We ran r²SCAN+rVV10, averaged at 300 K on LiGaO2 in Pna21 and found that its avg. m_h* is 1.88 m₀. When a Fe7Al(1 1 6) slab in I4/mmm is calculated with DFT-r2SCAN, the surface energy γ is 2.48 J/m^2. We ran DFT-r2SCAN on a Sr5Ge3(1 1 2) slab in I4/mcm (remark: on (112), with the saddle 0.13 eV below the gas) and found that its DFT-r2SCAN reaction barrier for H2 dissociation starting from the free molecule and clean surface is 0 eV. When Cd2AuGaSe2S2 in Cm is calculated with r²SCAN+rVV10, the net spin moment is 0.00 μB per atom. When rock-salt SnSb in Fm-3m is calculated with r²SCAN+rVV10, the calculated E_gap is 0.00 eV. In experiments on SnSb (phase not stated), the band gap is 0 eV (a metal, no gap). When HfZnAl in Cmmm is calculated with DFT-r2SCAN, the shear modulus of elasticity is 77 GPa and the Young's modulus E is 188 GPa. When a H interstitial defect (H_i) in Ba4Nb14O23 in Cmmm is calculated with DFT-r2SCAN, the binding energy (BE) of one additional H atom is 0.49 eV, the ΔV on adding one H atom is 2.1 Å³ and the change in the cell's net magnetic moment due to a single hydrogen interstitial is 1.02 μB. We ran r²SCAN+rVV10 on ZnAlBS4 in I-4 and found that its mass density is 2.97 g/cm3, its ΔE vs. competing phases is 23 meV/atom and its crystal binding energy relative to isolated atoms is 4.33 eV per atom. When Ca3WO6 in R-3 is calculated with r²SCAN+U, the mass density is 4.79 g/cm3 and the ΔE vs. competing phases is -58 meV/atom. When In replacing Si (In_Si) in SiTeS in P21/c is calculated with r²SCAN+rVV10, against HSE06's band edges, the defect acceptor level above the valence band edge is 0.83 eV and the ionization energy of the deepest defect level, measured from the nearer band edge is 0.83 eV. When Au3Pb2 in Fdd2 is calculated with r²SCAN+rVV10, the ΔH_f is -0.05 eV per atom. We ran r²SCAN+rVV10 on Ba2BiTaO6 in R-3 and found that its calculated E_gap is 2.86 eV. Measurements on Ba2BiTaO6 (R-3) find a band gap of 3.2 eV (film, 40 nm, optical absorption). When hcp Gd in P63/mmc is calculated with DFT-r2SCAN, the mass density is 7.71 g/cm3, the ΔE vs. competing phases is 0 meV/atom, the crystal binding energy relative to isolated atoms is 4.02 eV per atom and the density of states at the Fermi level is 0.55 per eV per atom. Measurements on it find a density of 7.95 g/cm³ (given as specific gravity) and a cohesive energy of 4.12 eV per atom (heat of atomization). We ran DFT-r2SCAN on the (11-28) surface of LuZn3N3 in P63/mmc and found that its surface energy γ is 1.35 J/m^2. When La2Sn2O7 in P21/c is calculated with DFT-r2SCAN, the bulk elastic modulus is 51 GPa. When La2Sn2O7 (Fd-3m) is measured, the bulk modulus is 188.9 GPa (powder, ultrasonic resonance). When C3O6N8 in P21212 is calculated with evGW0, the calculated E_gap is 6.25 eV. We ran DFT-HSE06 on Hg5SeS4 in P3m1 and found that its calculated E_g^dir is 0.08 eV and its calculated band gap with SOC is 0.00 eV. We ran r²SCAN+rVV10, with faces that a learned potential relaxed and DFT didn't on Mg2ZnS3 in Cmc21 and found that its 5 nm particle formation energy from slabs optimized with a machine learning potential rather than DFT is -1.282 eV per atom. We ran DFT-r2SCAN on a Ca3Au3In(0 0 1) slab in Cmcm and found that its electron work function is 3.61 eV. We ran DFT-r2SCAN on a Ti3Pd7(2 0 -1) slab in C2/m and found that its electron work function is 4.29 eV. When ThRhGa in P-62m is calculated with DFT-r2SCAN, the ΔH_f is -0.95 eV per atom. When Dy2Nb3Si4 in Pnma is calculated with DFT-r2SCAN, the bulk elastic modulus is 145 GPa. We ran DFT-r2SCAN on the (310) surface of Ta2Cu in I4/mcm and found that its surface energy γ is 2.76 J/m^2. We ran r²SCAN+rVV10 on ordered Mg0.25Zn0.75Te in Pmn21 and found that its shallow-donor binding energy in the hydrogenic effective-mass approximation is 24.4 meV, its a_B* of a hydrogen-like donor is 31.5 Å and its static relative permittivity ε_r screening a point charge is 9.3. We ran DFT-r2SCAN on the (31-1) surface of Ca2Sn3O8 in C2/m and found that its surface energy γ is 0.98 J/m^2. When KGe3Te4 in Cmmm is calculated with r²SCAN+rVV10, the ΔH_f is -0.17 eV per atom. When Bi3GaS6 in Cmc21 is calculated with DFT-r2SCAN, the mass density is 5.94 g/cm3, the ΔE vs. competing phases is 33 meV/atom and the crystal binding energy relative to isolated atoms is 3.23 eV per atom. When Sm3TaO7 in C2221 is calculated with DFT-r2SCAN, the static relative permittivity ε_r screening a point charge is 23.2. We ran DFT-r2SCAN on a neutral K-site vacancy (V_K) in KAu2Cd3 in C2/m (K-rich growth conditions) and found that its energy of formation is 1.71 eV. When Mn2RhPb3 in Cmmm is calculated with DFT-r2SCAN, the ΔH_f is -0.01 eV per atom. When a NdCu3S3(21-31) slab in P-31m is calculated with DFT-r2SCAN, the surface energy γ is 0.54 J/m^2. When a neutral Ca vacancy in SrCa3Ag4 in Pmm2 (Ca-rich) is calculated with DFT-r2SCAN, the energy of formation is 1.85 eV.